Computed values

* 4H-SiC (space group P63mc): TPSS (remark: doubtful: it includes the strain energy of another functional's geometry) formation enthalpy -0.37 eV per atom [observed: formation enthalpy -66.6 kJ/mol (4H)]
* tetragonal NbTiSr2O6 (space group I4/m, tetragonal): r2SCAN formation enthalpy -3.34 eV per atom
* monoclinic ZnSn7S8 (space group Cm, monoclinic): rev-vdW-DF2 formation enthalpy -0.55 eV per atom
* hexagonal ZnS (space group P6_3/mmc, hexagonal): LDA (remark: doubtful: it includes the strain energy of another functional's geometry) formation enthalpy -0.59 eV per atom [observed: ZnS (zinc blende, F-43m): formation enthalpy -203 kJ/mol (298 K)]
* monoclinic ordered MgS0.8Se0.2 (space group Cm, monoclinic): r2SCAN formation enthalpy -1.61 eV per atom
* trigonal Ga2NAs (space group P3m1, trigonal): rSCAN (remark: doubtful: it includes the strain energy of another functional's geometry) formation enthalpy -0.20 eV per atom
* monoclinic ordered Y3Sc0.5In0.5N4 (space group C2/m, monoclinic): SevenNet-0 (machine-learned potential) formation enthalpy -1.50 eV per atom
* orthorhombic SnCd3S4 (space group Cmmm, orthorhombic): BLYP (remark: doubtful: it includes the strain energy of another functional's geometry) formation enthalpy -0.48 eV per atom
* MnTiO2Br2 (space group Pmm2): LDA formation enthalpy -2.10 eV per atom
* Mn6Sn4C (space group P63/mmc): PBE formation enthalpy -0.02 eV per atom
* BiSbI6, 2D slab: PET-OMat-S (machine-learned potential) formation enthalpy -0.57 eV per atom
* BiTeCl (space group P63mc): PW91 (remark: doubtful: it includes the strain energy of another functional's geometry) formation enthalpy -0.61 eV per atom [observed: formation enthalpy -165.2 kJ/mol (298 K, from decomposition vapour pressure data)]
* rhombohedral ordered InTe0.5Se0.5 (space group R3m, rhombohedral): PBE+D3(BJ) formation enthalpy -0.36 eV per atom
* monoclinic TaWS4 (space group P2/m, monoclinic): PBEsol (remark: doubtful: it includes the strain energy of another functional's geometry) formation enthalpy -1.02 eV per atom
* TiCoAl2 (space group Pmn21): PET-OMat-S (machine-learned potential) formation enthalpy -0.40 eV per atom
* HfW2N3 (space group P2/m): AM05 (remark: doubtful: it includes the strain energy of another functional's geometry) formation enthalpy -0.49 eV per atom